AM05 predicts that Pt5InAs [P4/mmm] has a density of states within about 0.2 eV of the Fermi level of 0.165 states/eV per atom. HSE06+D3(BJ) gives Br4 Cd1 Nb1 [C2/m] a density of states within about 0.2 eV of the Fermi level of 0.519 states/eV per atom. mBEEF predicts that Mg2V4CN [P-3m1] has a density of states within about 0.2 eV of the Fermi level of 0.589 states/eV per atom. r2SCAN-L predicts that C1 N4 Nb4 Ta1 [P-6m2] has a density of states within about 0.2 eV of the Fermi level of 0.307 states/eV per atom. MS-PBEl gives Te [Pm-3m] (at 4.5 GPa) a density of states within about 0.2 eV of the Fermi level of 0.510 states/eV per atom, a mean Fermi velocity of 16.82 10⁵ m/s, a Drude plasma energy (mean over directions) of 11.42 eV and a resistivity times mean free path, ρλ (mean over directions) of 6.375 10⁻¹⁶ Ω m². r2SCAN-L gives MoCu2Al [P63/mmc] a density of states within about 0.2 eV of the Fermi level of 0.631 states/eV per atom, a spin polarisation near the Fermi level of 49.02 % and a largest spin moment on one atom of 1.000 μB. rSCAN predicts that C1 Si3 [P-6m2] has a density of states within about 0.2 eV of the Fermi level of 0.130 states/eV per atom. GGA-PBEsol predicts that Fe1 Mn2 Si1 [F-43m] (remark: not the ground state; doubtful) has a density of states within about 0.2 eV of the Fermi level of 0.385 states/eV per atom, a mean Fermi velocity of 1.604 10⁵ m/s, a spin polarisation near the Fermi level of 58.94 %, a shear modulus (Hill average) of 145.5 GPa, a Young's modulus (Hill average) of 367.0 GPa and an elastic constant C11 of 392.0 GPa. HSE predicts that Al4 Co1 Ru2 [R-3m] (under uniaxial strain of -1% in the [11-20] direction) has a density of states within about 0.2 eV of the Fermi level of 0.281 states/eV per atom, an energy relative to the unstrained cell of 0.964 meV/atom and a uniaxial stress, positive in tension of -2.209 GPa. DFT-LDA gives VSe2 [R3m] (at 1 GPa) a density of states within about 0.2 eV of the Fermi level of 0.865 states/eV per atom, a mean Fermi velocity of 1.984 10⁵ m/s, a spin polarisation near the Fermi level of -16.65 % and a largest spin moment on one atom of 0.435 μB. r²SCAN predicts that Ga1 Sc3 Zn2 [P-3m1] (biaxial ε∥ = -0.8%, (0001) plane) has a density of states within about 0.2 eV of the Fermi level of 0.673 states/eV per atom, an energy relative to the unstrained cell of 1.621 meV/atom and a mean in-plane stress, positive in tension of -1.741 GPa. AM05 gives SrAgZn [Imm2] a density of states within about 0.2 eV of the Fermi level of 0.595 states/eV per atom. r2SCAN+SOC gives La3PAs2 [Immm] a density of states within about 0.2 eV of the Fermi level of 0.037 states/eV per atom. MS2 predicts that WC-type hafnium monosulfide (biaxial ε∥ = +1.2%, (11-20) plane) has a density of states within about 0.2 eV of the Fermi level of 0.057 states/eV per atom, an energy relative to the unstrained cell of 4.127 meV/atom and a mean in-plane stress, positive in tension of 3.667 GPa. GGA-PBEsol gives Zr2As [I4/mmm] (at 4 GPa) a density of states within about 0.2 eV of the Fermi level of 0.572 states/eV per atom. SCAN gives Nb1 Pd2 [Immm] a density of states within about 0.2 eV of the Fermi level of 0.592 states/eV per atom and a mean Fermi velocity of 5.720 10⁵ m/s. GGA-PBEsol gives Ga3 Ru2 Sr1 [P6/mmm] a density of states within about 0.2 eV of the Fermi level of 0.782 states/eV per atom, a shear modulus (Hill average) of 48.33 GPa, a Young's modulus (Hill average) of 127.0 GPa, an elastic constant C11 of 151.9 GPa, an elastic constant C12 of 61.31 GPa and an elastic constant C13 of 106.8 GPa. DFT-LDA gives Ga1 Y1 [Cmcm] a density of states within about 0.2 eV of the Fermi level of 0.868 states/eV per atom and a mean Fermi velocity of 2.876 10⁵ m/s. r²SCAN predicts that Pt2CuGa [Cmmm] has a density of states within about 0.2 eV of the Fermi level of 0.288 states/eV per atom, a mean Fermi velocity of 8.045 10⁵ m/s, a shear modulus (Hill average) of 69.20 GPa, a Young's modulus (Hill average) of 187.2 GPa, a Drude plasma energy (mean over directions) of 6.226 eV and a resistivity times mean free path, ρλ (mean over directions) of 10.85 10⁻¹⁶ Ω m². LDA (VWN) predicts that Pt2 Rh1 Sn2 [P-3m1] has a density of states within about 0.2 eV of the Fermi level of 0.579 states/eV per atom. r²SCAN gives TaNb2Au3 [P4/mmm] a density of states within about 0.2 eV of the Fermi level of 0.701 states/eV per atom, a Drude plasma energy (mean over directions) of 6.662 eV, a Drude plasma energy (in the basal plane) of 7.367 eV, a Drude plasma energy (along c) of 4.962 eV, a resistivity times mean free path, ρλ (mean over directions) of 7.647 10⁻¹⁶ Ω m² and a resistivity times mean free path, ρλ (in the basal plane) of 6.129 10⁻¹⁶ Ω m². r²SCAN gives copper [Fm-3m] a density of states within about 0.2 eV of the Fermi level of 0.286 states/eV per atom, a mean Fermi velocity of 11.39 10⁵ m/s, a Drude plasma energy (mean over directions) of 9.257 eV and a resistivity times mean free path, ρλ (mean over directions) of 6.578 10⁻¹⁶ Ω m². When it is measured, the plasma energy is 8.8 eV (Drude fit to optical data). TM predicts that B1 Hf2 Se1 [R3m] has a density of states within about 0.2 eV of the Fermi level of 0.403 states/eV per atom and a mean Fermi velocity of 4.416 10⁵ m/s. HSE predicts that Co1 Fe1 La1 P2 [I-4m2] has a density of states within about 0.2 eV of the Fermi level of 0.282 states/eV per atom, a shear modulus (Hill average) of 98.55 GPa, a Young's modulus (Hill average) of 240.1 GPa, an elastic constant C11 of 326.4 GPa, an elastic constant C12 of 69.67 GPa and an elastic constant C13 of 91.58 GPa.